{"formula": "sodium vanadium trioxide (NaVO3)", "sg": "R-3", "xc": "HSE", "calculated band-gap energy [eV]": 4.09, "experiment": "NaVO3 (C2/c): band gap = 3.1 eV (powder, 295 K, diffuse reflectance)"}
{"formula": "K2Hf4Mo3Si3O24", "sg": "C2", "xc": "r²SCAN", "calculated band-gap energy [eV]": 3.03}